Computed values

compound; space group; case; method; remark; result; measured
GeSi2; P3m1; Sb substituting for Ge (next to 3 Ge and 1 Si), 1 in 12; AM05; -; "calculated largest Eg near the Fermi energy 0.261 eV; calculated electronic gap between occupied and empty levels 0.000 eV"; -
C54 titanium disilicide; #70; (001) surface plane, 4.3 Å film; revPBE; -; density of electronic states g(E) within roughly 0.2 eV on either side of the Fermi level 0.764 states/eV per atom; -
BeTa₂; #140; (101) surface plane, 9.4 Å film; revPBE; doubtful: it includes the strain energy of another functional's geometry; surface energy γ 2.97 J/m^2; -
PdNiGe₂; #31; (100) surface plane, 3.5 Å film; r2SCAN meta-GGA; -; surface energy γ 1.15 J/m^2; -
GaN; -; (001) film, about 8 Å thick, with Al for the outermost Ga; HSE06@PBE; -; E_vac − E_CBM 2.26 eV; -
NbSiC₂; #160; -; DFT (PBEsol); -; formation energy per atom 0.13 eV atom⁻¹; -
ZrGeTe4; Cmc21; sheet, 2 layers; PET-OMat-S+D3(BJ) (machine-learned potential); -; cleavage energy Ecl 0.55 J/m^2; -
HfSn₂SSe₅; #8; -; PBE+D3(BJ); -; calculated band gap Eg 0.00 eV; -
pyrite-type HAlO₂; -; -; HSE06+D3(BJ); -; "calculated largest Eg near the Fermi energy 7.391 eV; calculated electronic gap between occupied and empty levels 7.391 eV"; -
In₃AsSb₂; #164; neutral H in an interstitial position, 24-atom cell; DFT (PBEsol); -; density of electronic states g(E) within roughly 0.4 eV on either side of the Fermi level 0.420 states/eV per atom; -
ordered Sn₀.₅Ge₀.₅S; #26; 2D sheet, 1 layer; DFT-LDA; -; cleavage energy Ecl 0.64 J/m^2; -
Ba₃SrNb₂O₉; #164; La substituting for Ba (12-fold site), 1 in 6; DFT (PBEsol); doubtful: the moment doesn't fit the electron count, so bands are partly filled on this k-mesh; "net magnetic moment of the simulation cell (spin only) 0.501 μ_B; highest spin moment of any atom 0.140 μ_B"; -
C40 niobium disilicide; -; (0001) surface plane, 8.8 Å film; r2SCAN meta-GGA; -; density of electronic states g(E) within roughly 0.2 eV on either side of the Fermi level 0.709 states/eV per atom; -
SnCuO₂; #99; 2D sheet, 1 layer; PBE+D3(BJ); -; formation energy per atom -0.71 eV atom⁻¹; -
ilmenite sodium niobium oxide; -; -; DFT (PBE); -; atomic volume 13.3 Å^3/atom; volume 12.83 Å³/atom (diffraction)
SiC (silicon carbide); #40; (100) surface plane, 4.3 Å film; optB86b-vdW; -; density of electronic states g(E) within roughly 0.2 eV on either side of the Fermi level 0.231 states/eV per atom; -
Ga₃AsP₂; #9; -; r²SCAN+rVV10; -; formation energy per atom -0.49 eV atom⁻¹; -
Mg2B2O5; P-1; N substituting for O (site 1 of 5), 10% N; PBE0@PBE; doubtful; calculated largest Eg near the Fermi energy 3.298 eV; -
ZrS₂ (zirconium(IV) sulfide); #14; (001) surface plane, 6.2 Å film; DFT (PBE); -; calculated band gap Eg 1.23 eV; bulk ZrS2 (1T octahedral layered, P-3m1): band gap 1.68 eV
rutile (titania); -; (100) surface plane, 11.5 Å film; DFT (PBEsol); -; ionization energy 7.65 eV; TiO2 (P42/mnm): ionisation energy 7.57 eV (single crystal, (001) face, UPS work function plus XPS valence-band edge)
ordered W₀.₅Mo₀.₅Te₂; #8; 2D sheet, 1 layer; r²SCAN+rVV10; -; "mean nearest-neighbor separation 2.720 Å; thickness d from the bottommost to the topmost atom 3.597 Å; a-axis length 3.539 Å; unit-cell parameter b 6.131 Å"; -
GaAlP2; P3m1; neutral Al vacancy (site 3 of 3), 36-atom cell; DFT (PBE); -; highest spin moment of any atom 0.206 μ_B; -
half-Heusler ZrCoSb; #216; (110) surface plane, 4.3 Å film; DFT (PBE); -; surface energy γ 1.58 J/m^2; -
HfNbO4; P-4m2; -; MACE-MPA-0 (machine-learned potential); -; atomic volume 11.1 Å^3/atom; -